DFT results

rev-vdW-DF2 run on TaWS₄ in P-6m2, hexagonal finished: average DOS within approximately ±0.2 eV of the Fermi level = 0.410 states/eV per atom, polycrystalline shear modulus in the Voigt-Reuss-Hill approximation = 37.34 GPa, aggregate Young's modulus Y (VRH) = 93.52 GPa, C11 = 225.9 GPa, C12 = 64.61 GPa, C13 = 10.66 GPa
GGA-PBEsol run on BaCaMn4P4 in Pm (remark: doubtful) finished: average DOS within approximately ±0.2 eV of the Fermi level = 0.757 states/eV per atom, spin polarization ratio near the Fermi energy = -17.83 %, max. atomic spin moment ms = 2.035 μ_B
HSE run on BaGd2Se3 in C2/m finished: mean atomic volume = 28 Å^3/atom
HSE run on TaMoS₂Se₂, ultrathin sheet (remark: doubtful) finished: vacuum work function = 6.0 eV
HSE run on Ga₇PAs₄Sb₂ in R3m, rhombohedral finished: mean atomic volume = 24 Å^3/atom
HSE run on hexagonal strontium nickelate in P6₃/mmc, hexagonal finished: a-axis lattice constant = 5.385 Å, unit-cell parameter c = 4.733 Å, crystal density = 5.430 g cm⁻³, mean nearest-neighbour distance = 2.016 Å, minimum distance from Ni to its nearest neighbors = 1.846 Å, longest Ni bond length in the first coordination shell = 1.846 Å; vs measured: a = 5.354, c = 4.856 Å (powder X-ray diffraction)
DFT-LDA run on Ti₃Ru₃Si₂Ge in P-6, hexagonal finished: formation energy from the elements = -0.8 eV atom⁻¹
PET-OMat-S+D3(BJ) (machine-learned potential) run on C₇H₆N₄S in P-1, triclinic, at 1 GPa (remark: without LO-TO splitting) finished: highest phonon wavenumber at q = 0 (without LO–TO splitting) = 3084 cm^-1
r2SCAN+rVV10 run on Co₄PtAl₅ in P4/mmm, tetragonal, +1.6% biaxial strain in the (001) plane finished: average DOS within approximately ±0.2 eV of the Fermi level = 0.417 states/eV per atom
SevenNet-l3i5 (machine-learned potential) run on ScTi₂MnO₆ in R3, rhombohedral (remark: without LO-TO splitting) finished: highest phonon wavenumber at q = 0 (without LO–TO splitting) = 490 cm^-1
r²SCAN run on Zr₅Ga₂C₃ in R-3m, rhombohedral finished: average DOS within approximately ±0.2 eV of the Fermi level = 0.280 states/eV per atom, polycrystalline shear modulus in the Voigt-Reuss-Hill approximation = 105.3 GPa, aggregate Young's modulus Y (VRH) = 254.6 GPa, C11 = 310.7 GPa, C12 = 77.40 GPa, C13 = 73.73 GPa
r²SCAN run on LaGa₂Sb in P4/mmm, tetragonal finished: average DOS within approximately ±0.2 eV of the Fermi level = 0.394 states/eV per atom
GGA-PBEsol run on RaIrPtSe₆ in P312, trigonal finished: average DOS within approximately ±0.2 eV of the Fermi level = 0.789 states/eV per atom
r²SCAN run on Na2ScTiO4 in P2/m, +2.4% biaxial strain in the (001) plane finished: magnetic moment per atom = 0.1 μ_B/atom
PET-MAD-S 1.6 (machine-learned potential) run on KAlSe₂ in I4/mcm, tetragonal (remark: without LO-TO splitting) finished: highest phonon wavenumber at q = 0 (without LO–TO splitting) = 417 cm^-1
vdW-DF run on Pd₄InGa₅ in Cm, monoclinic, +2.25% shear strain between [010] and [100] finished: calculated band-gap energy = 0.0 eV
r2SCAN+rVV10 run on Ge₃SiC₄ in P-6m2, hexagonal, +2% uniaxial strain along [11-20] finished: harmonic mean of the directional hole effective masses = 0.651 m_e, strain energy Es = 7.965 meV per atom, σ (uniaxial, tension positive) = 8.477 GPa
GGA-PBEsol run on MgSn₃S₄ in R-3m, rhombohedral finished: bulk elastic modulus = 64 GPa
r²SCAN run on CuVO₃ in Im-3, cubic, -3% biaxial strain in the (001) plane finished: mean atomic volume = 9 Å^3/atom
HSE run on RbCdBiBr6 in P312, on the lattice of CsCdBiBr6 finished: bulk elastic modulus = 8 GPa
r²SCAN run on FeCu₃F₇ in Cmmm, orthorhombic (remark: doubtful: the cells may be in different spin or electronic states, so their differences needn't come from the stated change) finished: reflectivity R(λ = 589 nm) = 4.580 %, RI at 589 nm = 1.430, extinction coefficient κ (λ = 589 nm) = 0.300, RI at 193 nm = 1.779, extinction coefficient κ (λ = 193 nm) = 0.424
MEAM (force field) run on Mn₂Fe₃Co₃ in R-3m, rhombohedral finished: C44 = 46.22 GPa, Poisson's ratio from the Hill-averaged bulk and shear moduli = 0.357, longitudinal wave speed cL in a polycrystal = 5.560 km/s, transverse acoustic velocity vT in polycrystalline form = 2.620 km/s, elastic Debye temperature θD = 387.7 K
LDA+U run on FeOCl in P2/c finished: mean atomic volume = 15 Å^3/atom; vs measured: FeOCl (Pmmn): volume 16.47 Å³/atom (diffraction)
r²SCAN run on Au3TaSe4 in Imm2 finished: mean atomic volume = 29 Å^3/atom
r²SCAN run on Y9Al3SO2 in P-3m1, +0.75% uniaxial strain along [0001] finished: a-axis lattice constant = 6.845 Å, unit-cell parameter c = 8.466 Å, crystal density = 4.569 g cm⁻³, mean nearest-neighbour distance = 2.591 Å, minimum distance from Al to its nearest neighbors = 3.416 Å, longest Al bond length in the first coordination shell = 3.481 Å
MACE-MPA-0 (machine-learned potential) run on Na₂CdPbO₄ in P2/m, monoclinic finished: formation energy from the elements = -1.4 eV atom⁻¹
r²SCAN run on Mg2YSbO6 in R3, on the lattice of Mg2YBiO6 (remark: doubtful) finished: harmonic mean of the directional hole effective masses = 3.682 m_e
r²SCAN run on TiSn₃S₆Se₂ in R-3m, rhombohedral finished: mean atomic volume = 24 Å^3/atom
GGA-PBEsol run on MgAgCl₃ in R-3, rhombohedral finished: mean atomic volume = 22 Å^3/atom
GGA-PBEsol run on Au₂InBi₂ in P2₁/m, monoclinic, -1.6% biaxial strain in the (100) plane finished: strain energy Es = 3.688 meV per atom, ⟨σ∥⟩ (tension positive) = -1.067 GPa
HSE run on Co₃CuIn₄ in P3m1, trigonal (remark: doubtful: it includes the strain energy of another functional's geometry) finished: formation energy from the elements = 0.2 eV atom⁻¹
GGA-PBEsol run on β-Ga2O3 in C2/m finished: ε(0) = 12; vs measured: static permittivity 10 (β, monoclinic)